Computed values

- ZrTi2C (space group Cmmm): DFT (r2SCAN) V/N 15.9 A^3/atom
- Ca3CdO4 (space group Imm2): DFT (r2SCAN) V/N 16.1 A^3/atom
- orthorhombic dicalcium silicide: r2SCAN+rVV10 V/N 27.2 A^3/atom
- ScZrBi (space group I4/mmm): DFT (r2SCAN) V/N 24.3 A^3/atom
- Y2V3O9 (space group P2_1): r2SCAN+U V/N 11.4 A^3/atom
- hafnium ditelluride (HfTe2) (space group P-3m1): vdW-DF-cx V/N 29.0 A^3/atom
- GdRu3B2 (space group P6/mmm): DFT (r2SCAN) V/N 13.2 A^3/atom [expt.: volume = 13.17 Å³/atom (diffraction)]
- SrZr(BO3)2 (space group R-3): hybrid DFT (HSE06) V/N 12.3 A^3/atom
- Rb2IrN2 (space group P-3m1): DFT (r2SCAN) V/N 25.0 A^3/atom
- hcp vanadium: DFT (r2SCAN) V/N 13.6 A^3/atom [expt.: V (Im-3m): volume = 13.83 Å³/atom (diffraction)]
- Si2Se (space group Pmmn): optB86b-vdW V/N 22.0 A^3/atom
- Zr6NiSb2 (space group P-62m): DFT (r2SCAN) V/N 21.4 A^3/atom
- ScTi2Cu4 (space group I4/mmm): DFT (r2SCAN) V/N 14.4 A^3/atom
- TbV4Fe8 (space group I4/mmm): DFT (r2SCAN) V/N 13.6 A^3/atom
- Ba2Bi2O2Te3 (space group C2/m): r2SCANh V/N 30.7 A^3/atom
- Laves phase CsBi2 (space group Fd-3m): r2SCAN+rVV10 V/N 37.9 A^3/atom
- In5Te3 (space group Cmcm): r2SCAN+rVV10 V/N 29.6 A^3/atom
- Na2CdS2 (space group P3m1): r2SCAN+rVV10 V/N 21.8 A^3/atom
- Rb4SnO4 (space group P-1): DFT (r2SCAN) V/N 22.6 A^3/atom [expt.: volume = 22.45 Å³/atom (293 K, diffraction)]
- Bi4Te5S (space group R-3m): optB86b-vdW V/N 33.2 A^3/atom
- K2HgSnTe4 (space group I-42m): r2SCAN+rVV10 V/N 33.8 A^3/atom
- Ho2Pt6B (space group R-3m): DFT (r2SCAN) V/N 16.2 A^3/atom
- BaMgPb (space group P4/nmm): DFT (r2SCAN) V/N 34.1 A^3/atom
- SrRh5P2 (space group Immm): DFT (r2SCAN) V/N 15.8 A^3/atom